Calculated properties

* 6H-silicon carbide [P63mc, no. 186], input structure in space group P63mc: SevenNet-l3i5+D3(BJ) (machine-learned potential) shear modulus (Hill average) 125.0 GPa, Young's modulus (Hill average) 314.6 GPa, elastic constant C11 399.2 GPa, elastic constant C12 156.4 GPa, elastic constant C13 96.77 GPa, elastic constant C33 457.5 GPa; vs experiment: shear modulus = 183 GPa (α (mainly 6H), ceramic, pressureless sintered with B, residual graphite, density 3.163 g/cm3, ultrasonic wave speeds), Young's modulus = 437 GPa (6H, ceramic, hot pressed, 92% 6H with minor other polytypes, minimal porosity, flexure with strain gages), C11 = 500 GPa (6H, 300 K, ultrasonic resonance), C12 = 92 GPa (6H, single crystal, 298 K, mixed polytype specimen, predominantly 6H), C13 = 52 GPa (6H), C33 = 564 GPa (6H, 70 to 300 K)
* Ba2RuTaO6 [P4/mmm]: MACE-MPA-0 (machine-learned potential) shear modulus (Hill average) 71.40 GPa, Young's modulus (Hill average) 185.8 GPa, elastic constant C11 269.3 GPa, elastic constant C12 107.8 GPa, elastic constant C13 116.0 GPa, elastic constant C33 198.7 GPa
* Hf2 Mo1 N3 [P-3m1, no. 164]: SevenNet-0 (machine-learned potential) shear modulus (Hill average) 36.51 GPa, Young's modulus (Hill average) 104.8 GPa, elastic constant C11 306.3 GPa, elastic constant C12 251.6 GPa, elastic constant C13 240.4 GPa, elastic constant C33 360.4 GPa
* B2 O6 Pb1 Sn1 [R-3, no. 148]: MACE-MPA-0 (machine-learned potential) shear modulus (Hill average) 46.43 GPa, Young's modulus (Hill average) 122.0 GPa, elastic constant C11 222.0 GPa, elastic constant C12 79.24 GPa, elastic constant C13 79.77 GPa, elastic constant C33 115.6 GPa
* Al5 Mo1 [P6322, no. 182]: EAM (force field) shear modulus (Hill average) 18.85 GPa, Young's modulus (Hill average) 51.63 GPa, elastic constant C11 98.67 GPa, elastic constant C12 56.36 GPa, elastic constant C13 45.11 GPa, elastic constant C33 103.1 GPa
* Al1 Ga1 In2 O6 [R3, no. 146]: SevenNet-0 (machine-learned potential) shear modulus (Hill average) 67.84 GPa, Young's modulus (Hill average) 177.8 GPa, elastic constant C11 296.8 GPa, elastic constant C12 140.1 GPa, elastic constant C13 89.20 GPa, elastic constant C33 211.3 GPa
* In4 P3 Sb1 [P-43m, no. 215], with the lattice vectors of In4SbAs3: SevenNet-l3i5 (machine-learned potential) shear modulus (Hill average) 25.17 GPa, Young's modulus (Hill average) 60.33 GPa, elastic constant C11 59.69 GPa, elastic constant C12 20.19 GPa, elastic constant C44 29.60 GPa, Poisson's ratio (Hill average) 0.199
* potassium cadmium trichloride [Pm-3m, no. 221]: DFT-PBE shear modulus (Hill average) 12.64 GPa, Young's modulus (Hill average) 33.41 GPa, elastic constant C11 56.11 GPa, elastic constant C12 18.78 GPa, elastic constant C44 9.69 GPa
* As5 B4 Sb1 [R3m, no. 160]: SevenNet-l3i5 (machine-learned potential) shear modulus (Hill average) 28.41 GPa, Young's modulus (Hill average) 77.17 GPa, elastic constant C11 150.7 GPa, elastic constant C12 61.62 GPa, elastic constant C13 65.76 GPa, elastic constant C33 129.5 GPa
* Mg5HgS6 [P3m1]: PET-OMat-S (machine-learned potential) shear modulus (Hill average) 18.58 GPa, Young's modulus (Hill average) 49.96 GPa, elastic constant C11 79.95 GPa, elastic constant C12 45.48 GPa, elastic constant C13 37.61 GPa, elastic constant C33 81.36 GPa
* Mg1 O2 Zn1 [Pmn21, no. 31]: DFT-PBE shear modulus (Hill average) 44.63 GPa, Young's modulus (Hill average) 119.3 GPa
* Ga1 In1 Se2 [P-6m2, no. 187]: optB88-vdW shear modulus (Hill average) 16.44 GPa, Young's modulus (Hill average) 41.55 GPa, elastic constant C11 70.85 GPa, elastic constant C12 20.93 GPa, elastic constant C13 10.62 GPa
* cuprous oxide [Pn-3m, no. 224]: DFT-PBEsol shear modulus (Hill average) 5.67 GPa, Young's modulus (Hill average) 16.76 GPa, elastic constant C11 139.9 GPa, elastic constant C12 125.0 GPa, elastic constant C44 4.71 GPa; vs experiment: shear modulus = 10.35 GPa (cuprite), Young's modulus = 30.12 GPa (cuprite), C11 = 126.1 GPa (cuprite, 293 K), C12 = 105 GPa, C44 = 10.9 GPa (4 K, ultrasonic pulse echo)
* Al1 In3 O6 [R3, no. 146]: DFT-PBE shear modulus (Hill average) 72.31 GPa, Young's modulus (Hill average) 189.0 GPa, elastic constant C11 295.8 GPa, elastic constant C12 140.3 GPa, elastic constant C13 97.91 GPa
* La1 Lu1 O6 Sc2 [R3, no. 146]: DFT-PBEsol shear modulus (Hill average) 72.48 GPa, Young's modulus (Hill average) 187.4 GPa, elastic constant C11 292.6 GPa, elastic constant C12 139.2 GPa, elastic constant C13 91.73 GPa
* YScGa2N4 [P2/m], on the lattice of YScAl2N4: PET-OMat-S (machine-learned potential) shear modulus (Hill average) 92.38 GPa, Young's modulus (Hill average) 244.7 GPa